DFT results

| formula | symmetry | functional | estimated Stokes shift of the Ce³⁺ emission [eV] | predicted full width at half maximum of each of the two Ce³⁺ emission sub-bands at room temperature [meV] |
|---|---|---|---|---|
| LuYF6 | P-6, hexagonal | an estimate of Ce³⁺'s light (PBEsol ΔSCF and a learned potential's force constants) | 0.25 | 204 |
| CaSiN2 | P212121, orthorhombic | an estimate of Ce³⁺'s light (PBEsol ΔSCF and a learned potential's force constants) | 0.18 | 176 |
| α-Sr3(PO4)2 | R-3m, rhombohedral | an estimate of Ce³⁺'s light (PBEsol ΔSCF and a learned potential's force constants) | 0.06 | 99 |